1. η2-AlCu, V_Cu× defect (site 2 of 3), 30-atom simulation cell: DFT (PBE) (remark: doubtful) mean density of states in a window of roughly ±0.4 eV centred on EF 0.211 states/eV per atom
2. Cr3CuN in Pm-3m: r2SCAN meta-GGA (remark: doubtful: the average over energy may be far from the value at the Fermi level itself, and can even change the other way) mean density of states in a window of roughly ±0.4 eV centred on EF 1.116 states/eV per atom
3. Fe4Co6MnPdNi4 in Fmmm: AM05 mean density of states in a window of roughly ±0.4 eV centred on EF 1.037 states/eV per atom, spin polarization near the Fermi level -30.91 %, highest spin moment of any atom 2.990 μ_B
4. Ag (elemental silver) in Fm-3m: DFT (PBE) mean density of states in a window of roughly ±0.4 eV centred on EF 0.288 states/eV per atom, GH 29.55 GPa, VRH Young's modulus 80.21 GPa, elastic modulus C11 115.0 GPa, elastic modulus C12 82.86 GPa, elastic modulus C44 44.40 GPa; vs experiment: shear modulus = 28 GPa (single crystal), Young's modulus = 83 GPa (bulk reference value), C11 = 124 GPa (single crystal, 300 K), C12 = 93.7 GPa (single crystal, 298 K), C44 = 46.1 GPa
5. BaSrTiNbO6 in Pmmm: DFT (PBE) mean density of states in a window of roughly ±0.4 eV centred on EF 0.222 states/eV per atom, formation energy referenced to the P4/mmm phases of Sr2TiNbO6 and Ba2TiNbO6 2.659 meV atom⁻¹
6. In3PSb2 in P3m1, Ge substituting for Sb (site 2 of 2), 25% Ge: r2SCAN+D3(BJ) mean density of states in a window of roughly ±0.4 eV centred on EF 0.205 states/eV per atom
7. Ba2TaZrO6 in P4/mmm, V_Ba× defect, 30-atom simulation cell: optB88-vdW mean density of states in a window of roughly ±0.4 eV centred on EF 0.094 states/eV per atom
8. ScAl2As3 in P-6m2, Pb_Al defect, Pb doping level: 25%: r2SCAN meta-GGA mean density of states in a window of roughly ±0.4 eV centred on EF 0.311 states/eV per atom
9. KHg2 in Imma, Sr_K defect, 1/8 substitution: r2SCAN meta-GGA mean density of states in a window of roughly ±0.4 eV centred on EF 0.485 states/eV per atom
10. Mn6FeCu in Pm-3, neutral Fe-on-Cu antisite, 32-atom cell: DFT (PBE) mean density of states in a window of roughly ±0.4 eV centred on EF 1.551 states/eV per atom, spin polarization near the Fermi level -3.98 %, net spin magnetic moment per cell 2.702 μ_B, highest spin moment of any atom 1.516 μ_B
11. HfNbAlC in P-3m1, Ge_Al defect, 1/8 substitution: DFT (PBE) mean density of states in a window of roughly ±0.4 eV centred on EF 0.342 states/eV per atom
12. TiMoS3Te in P3m1: DFT-LDA (remark: doubtful) mean density of states in a window of roughly ±0.4 eV centred on EF 0.478 states/eV per atom